First-principles data

Crystal; Space group; Case; Theory; Remark; Result; experimental value
skippenite (Bi₂Se₂Te); R-3m; nanosheet, 3 layers thick; r2SCAN+rVV10; -; VBM depth below vacuum 5.7 eV; -
galena (PbS); -; (001) slab, 8.8 Å thick film; HSE06@PBE; -; VBM depth below vacuum 4.7 eV; PbS (Fm-3m): ionisation energy = 5 eV (photoemission threshold)
argutite (GeO₂); -; (100) slab, 8.8 Å thick film; DFT-LDA; -; VBM depth below vacuum 8.7 eV; -
ZrTa2C3; P2/m; neutral Ta vacancy (site 1 of 3), 24-atom cell; r²SCAN; -; density of electronic states g(E) within roughly 0.4 eV on either side of the Fermi level 0.210 states/eV per atom; -
ScAl₂N₃; Cmc2₁; -; GGA-PBEsol; doubtful: the cell and its end members may not have kept one structure; mixing energy relative to AlN and ScN in the P63mc structure 82.10 meV atom⁻¹; -
diamond-cubic Ge; Fd-3m; (001) surface, 4.3 Å film, hydrogen-capped; DFT-LDA; -; electron affinity χ 3.4 eV; -
InCr₂FeO₄Cl₄; -; nanosheet; r²SCAN; "not the ground state; doubtful"; electron affinity χ 5.8 eV; -
(100) TaSi₂ surface; I4/mmm; 9.8 Å thick film; GGA-PBE; -; "avg. NN distance rNN 2.613 Å; extent of the slab's atomic coordinates along the surface normal 7.995 Å; smallest interatomic separation 2.536 Å"; -
AgPt; P4/mmm; -; EAM (force field); -; cell volume per atom 15 Å³ per atom; -
KF; Fm-3m; (001) surface, 16.3 Å film; r²SCAN; -; electron affinity χ 0.3 eV; -
Zn₂SSe; P-4m2; Mn-for-Zn substitution, Mn doping level: 6.25%; GGA-PBEsol; -; "a 3.889 Å; cell length c 5.500 Å; average bond length at the dopant site (4 nearest neighbors) 2.419 Å; per-atom volume change ΔV/V0 0.438 %"; -
Bi4SSe5; -; sheet; GGA-PBEsol; doubtful; VBM depth below vacuum 5.9 eV; -
Th2S3-type Ti₂O₃; -; -; GGA-PBEsol; -; "a 7.783 Å; cell parameter along the b axis 2.820 Å; cell length c 8.082 Å; theoretical density 5.381 g/cm³; avg. NN distance rNN 2.033 Å; smallest interatomic separation 1.988 Å"; "a = 7.824, b = 2.85, c = 8.121 Å (powder, synchrotron X-ray diffraction, on the paper's own axes); Ti2O3 (hexagonal, R-3c): density = 4.6 g/cm³ (theoretical density)"
wurtzite AlAs; P6₃mc; neutral vacancy on the Al sublattice, 72-atom cell, Al-rich growth conditions; PET-OMat-S (machine-learned potential); -; formation enthalpy 3.6 eV; -
(110) LiPd₂Sb surface; Fm-3m; 4.5 Å thick film; MACE-MPA-0 (machine-learned potential); -; surface energy 0.7 J/m²; -
HfZrN₂; I4₁/amd; -; PET-OMat-S (machine-learned potential); -; "G_VRH 133.1 GPa; E_VRH 337.7 GPa; C11 501.2 GPa; C12 116.6 GPa; C13 114.1 GPa; C33 501.8 GPa"; -
Hf4CP4; I4/mmm; -; PET-OMat-S+D3(BJ) (machine-learned potential); without LO-TO splitting; highest phonon wavenumber at q = 0 (without LO–TO splitting) 411 cm-1; -
WCoB; Pnma; -; GGA-PBEsol; -; density of electronic states g(E) within roughly 0.4 eV on either side of the Fermi level 0.435 states/eV per atom; -
W₂HfSnS₈; C2/m; -; r²SCAN; -; E_f -0.8 eV per atom; -
NiO₈Cl₂; R-3; nanosheet, 2 layers thick; rev-vdW-DF2; -; magnetic moment 0.2 Bohr magnetons per atom; -
GaAl2As3; I-4m2; (100) surface, 10.1 Å film; GGA-PBEsol; -; surface energy 0.8 J/m²; -
gamma-CuBr; F-43m; -; PET-MAD-S 1.6 (machine-learned potential); -; B0 53 GPa; bulk modulus = 36.6 GPa (powder, high-pressure neutron diffraction)
(010) InBr surface; Cmcm; 18.1 Å thick film; HSE; -; theoretical lowest direct bandgap 1.885 eV; bulk InBr (Cmcm): smallest direct gap = 2.33 eV (2 K, polarised reflection)
(110) B3 MgO surface; -; 16.3 Å thick film; GGA-PBE; -; VBM depth below vacuum 5.5 eV; MgO (Fm-3m): ionisation energy = 9.1 eV (UPS)
Zr₂GeSiO₈; I-4; -; GGA-PBE; -; cell volume per atom 10 Å³ per atom; -
Li₈Ag₄Bi₃Sb; P-43m; -; GGA-PBEsol; -; E_f -0.4 eV per atom; -
Ti₄C₃N; Pm-3m; -; r2SCAN+rVV10; -; cell volume per atom 10 Å³ per atom; -
(010) CaCd₂C₃N₆ surface; C2/m; 10.7 Å thick film; PBE0@PBE; -; VBM depth below vacuum 6.5 eV; -
(010) Rh2O3(II)-type In₂O₃ surface; -; 8.4 Å thick film; MACE-MPA-0 (machine-learned potential); -; surface energy 1.3 J/m²; -
WTi₃C₄; R-3m; neutral antisite W on the Ti sublattice (site 2 of 2), 32-atom cell, μi = μi(pure element); r²SCAN; -; formation enthalpy 1.6 eV; -
BiSb3Se2Te4; P1; neutral Bi-on-Sb antisite (site 1 of 3), 30-atom cell, from the pure elements; PBE+D3; doubtful: it includes the strain energy of another functional's geometry; formation enthalpy -0.2 eV; -
rock-salt TiC; Fm-3m; (001) surface, 12.9 Å film; BLYP; -; density of electronic states g(E) within roughly 0.2 eV on either side of the Fermi level 0.139 states/eV per atom; -